Computed values

Compound  Symmetry  Case  Method  Average volume per atom [Å^3/atom]  measured
UFe2O6  P42/mnm  -  r2SCAN+U  12  -
Zn3Cs2Se4  Ibam  -  hybrid DFT (HSE06)  29  -
V2BiRb3O8  P-3m1  -  DFT (r2SCAN)  18  -
O2N2H4S  Fdd2  -  DFT-PBE  13  -
antiperovskite RhFe3N  -  -  DFT-PBE  11  -
BaNa12K4  P-6m2  -  DFT (r2SCAN)  49  -
PtRb2SbAs  Pnma  -  DFT (r2SCAN)  37  -
Cu3LuSe3  R-3  -  DFT (r2SCAN)  19  -
Na2CrCl4  P21/c  -  DFT (r2SCAN)  22  volume 22.69 Å³/atom (diffraction)
Fe2Sr2O5  P4/mmm  -  r2SCAN+U  13  Fe2Sr2O5 (Ima2): volume 13.57 Å³/atom (diffraction)
K2TcI6  Fm-3m  -  DFT (r2SCAN)  41  K2TcI6 (P21/c): volume 38.60 Å³/atom (diffraction)
Ti2BiKO6  Pmma  -  DFT-PBEsol  13  -
AgAlTe2  P41212  -  DFT (r2SCAN)  32  AgAlTe2 (I-42d): volume 29.31 Å³/atom (diffraction)
Be7BP3  R3m  -  r2SCAN+rVV10  11  -
VRb3O4  I-43m  -  DFT (r2SCAN)  20  -
TaLuO4  P212121  spin polarization neglected  DFT (r2SCAN)  11  TaLuO4 (P2/c): volume 11.92 Å³/atom (diffraction)
CuBO3  R-3c  -  DFT (r2SCAN)  8  -
(C4H4N2)(C2I2)  C2/m  -  rev-vdW-DF2  16  -
SrGe2  Cmmm  -  DFT (r2SCAN)  26  SrGe2 (P-3m1): volume 25.11 Å³/atom (diffraction)
CoCa2O3  Fddd  -  r2SCAN+U  12  CoCa2O3 (Cm): volume 19.71 Å³/atom (diffraction)
Ir6Ta2B  Fm-3m  -  DFT-PBE  14  -
LiFeH2  P4/mmm  -  DFT (r2SCAN)  8  -
ZnK2Te2  Ibam  -  DFT (r2SCAN)  36  -
Ba(PF6)2  P-1  -  r2SCAN+rVV10  13  -
SnMgTl2Te4  I-42m  -  r2SCAN+rVV10  33  -
B20 OsSi  -  -  DFT (r2SCAN)  13  volume 13.22 Å³/atom (diffraction)
NaKF2  Fd-3m  -  DFT-PBEsol  15  -
PtLa2  R-3m  -  DFT (r2SCAN)  34  -
LiCsF2  Fd-3m  -  hybrid DFT (HSE06)  18  LiCsF2 (C2/c): volume 17.88 Å³/atom (diffraction)
PbIrZr6  Pm-3  -  DFT (r2SCAN)  21  -
AuRb  P63/mmc  -  DFT-PBE  56  AuRb (Pm-3m): volume 34.41 Å³/atom (293 K, diffraction)
Al2Mn2Th  I4/mmm  -  DFT (r2SCAN)  20  -